Calculated properties

1. rhombohedral BaSrTe2O8 (R-3, No. 148): AM05 volume per atom 17.3 Å3/atom
2. trigonal Mo2CrS2Se4 (P3m1, No. 156), ε_biax = -1% in the (0001) plane: r2SCAN+rVV10 (remark: not the ground state; doubtful) volume per atom 19.4 Å3/atom
3. rhombohedral InHBrI (R3m, No. 160): rev-vdW-DF2 volume per atom 23.5 Å3/atom
4. RhIrNi2Al4 (Pmm2): DFT-r2SCAN volume per atom 12.6 Å3/atom
5. tetragonal CdMgS2 (P4/mmm, No. 123): DFT-HSE06 volume per atom 19.1 Å3/atom
6. tetragonal Sr3CaRh4Sn4 (I4mm, No. 107): DFT-PBEsol volume per atom 24.5 Å3/atom
7. Sr2PbO4-type cadmium orthostannate: DFT-r2SCAN volume per atom 12.7 Å3/atom; vs experiment: volume 12.51 Å³/atom (diffraction)
8. tetragonal CsSrH2F (P4/mmm, No. 123): DFT-PBEsol volume per atom 21.8 Å3/atom
9. HfV2CN2 (I4mm): optPBE-vdW volume per atom 10.2 Å3/atom
10. monoclinic cadmium pyrovanadate (C2/m, No. 12): DFT (LDA) volume per atom 13.3 Å3/atom; vs experiment: Cd2V2O7 (P-1): volume 12.79 Å³/atom (296 K, diffraction)
11. monoclinic Ca3SnPb2Se6 (C2/m, No. 12): DFT-r2SCAN volume per atom 27.6 Å3/atom
12. tetragonal Sc2AuIn (P4/mmm, No. 123), at a pressure of 2 GPa: DFT-r2SCAN volume per atom 20.5 Å3/atom